Compound & Symmetry & System & Functional & Remark & Result & lab value \\
\hline
SnWO5 & Pmn21 & - & PET-OMAD-S (machine-learned potential) & without LO-TO splitting & highest-frequency Γ mode without LO–TO splitting 960 1/cm & - \\
GaInBN3 & Amm2 & - & r2SCAN+rVV10+SOC & doubtful: it includes the strain energy of another functional's geometry & formation energy per atom -0.11 eV atom⁻¹ & - \\
ordered In0.5Al0.5P & P3m1 & - & HSE06@PBE & - & computed direct band gap 2.405 eV & In0.5Al0.5P (zincblende random alloy, F-43m): smallest direct gap 2.6 eV (film, low-temperature optical absorption) \\
rock-salt ScP & Fm-3m & - & optB88-vdW & - & mean atomic volume 18.7 Å³ per atom & volume 18.74 Å³/atom (diffraction) \\
ThOS & P4/nmm & - & DFT (PBEsol) & - & wavenumber of the lowest-lying optical phonon at the Brillouin zone centre (negative if imaginary) 94.57 1/cm & - \\
ZrCuSiAs & P4/nmm & +1% biaxial strain in the (001) plane & r2SCAN meta-GGA & - & strain perpendicular to the (001) plane -0.934 % & - \\
hexagonal cadmium telluride & - & +1% biaxial strain in the (0001) plane, other dimensions held & GLLB-SC & - & computed direct band gap 1.449 eV & CdTe (P63mc): band gap 1.47 eV (film, UV-Vis absorption) \\
NbRh6Ge6 & P6/mmm & - & RPBE & - & near-Fermi-level density of states (DOS, window half-width ≈ 0.4 eV) 0.470 states/eV per atom & - \\
Ga3Al2InN6 & P31m & - & DFT (PBEsol) & - & C13 97.02 GPa; C33 349.4 GPa; C44 87.15 GPa; ν_H 0.269; empirically estimated Vickers hardness 15.13 GPa; polycrystalline longitudinal sound velocity 7.590 km s⁻¹ & - \\
YbReMnSb2 & P3m1 & -0.75% uniaxial strain along [0001] & DFT (PBE) & - & mean atomic volume 23.1 Å³ per atom & - \\
GaAl6N7 & R3m & at 10 GPa & r2SCAN meta-GGA & - & electron effective mass m* 0.38 mₑ & - \\
Pb3ZrTi2O9 & Cmmm & at 4 GPa & DFT (PBE) & - & directionally averaged hole effective mass (harmonic mean) 0.470 mₑ & - \\
ordered MoS0.5Se1.5 & - & ultrathin sheet, +3.2% uniaxial strain along a shortest lattice vector, other dimensions held & r2SCAN meta-GGA & doubtful & CBM depth below vacuum 4.00 eV & - \\
Al4PAs2Sb & Pmm2 & +3% biaxial strain in the (001) plane, other dimensions held & DFT (PBEsol) & - & mean nearest-neighbour (NN) spacing 2.491 Å; shortest P nearest-neighbour distance 2.411 Å; longest P bond length in the first coordination shell 2.472 Å & - \\
Sc4BN5 & C2/m & - & PET-MAD-S 1.6 (machine-learned potential) & - & wavenumber of the lowest-lying optical phonon at the Brillouin zone centre (negative if imaginary) -610.6 1/cm & - \\
AgMgAsS3 & Cc & - & DFT (PBE) & - & ρ_calc 3.712 g/cm³; mean nearest-neighbour (NN) spacing 2.369 Å; lattice parameter a 6.714 Å; lattice parameter b 11.37 Å; c-axis lattice parameter 7.745 Å; β (conventional cell) 113.4 deg & - \\
thortveitite-type scandium disilicate & - & +3% biaxial strain in the (001) plane & rigid-ion Morse (force field) & - & E_strain 13.95 meV/atom; direction-averaged in-plane stress σ_ip (positive for tension) 6.097 GPa & - \\
Sn2AsF & Pmn21 & - & GW (G0W0@PBEsol) & - & computed E_gap 0.56 eV & - \\
ErHgSn & F-43m & - & SevenNet-0 (machine-learned potential) & - & mean atomic volume 27.2 Å³ per atom & - \\
SnBrI & P3m1 & - & rev-vdW-DF2 & - & computed direct band gap 1.838 eV & - \\
NbRu2Al & Fm-3m & at 3 GPa & RPBE & - & near-Fermi-level density of states (DOS, window half-width ≈ 0.2 eV) 0.073 states/eV per atom & - \\
SrSnNbTiO6 & F-43m & +0.75% biaxial strain in the (001) plane & DFT (PBE) & - & mean atomic volume 13.0 Å³ per atom & - \\
HfSi3C4 & P3m1 & - & MACE-MPA-0 (machine-learned potential) & - & wavenumber of the lowest-lying optical phonon at the Brillouin zone centre (negative if imaginary) 66.62 1/cm & - \\
MoBr3 & P63/mcm & - & DFT-LDA & - & near-Fermi-level density of states (DOS, window half-width ≈ 0.2 eV) 0.254 states/eV per atom; DOS spin polarization near E_F 44.08 %; largest atomic spin magnetic moment 1.620 μ_B & - \\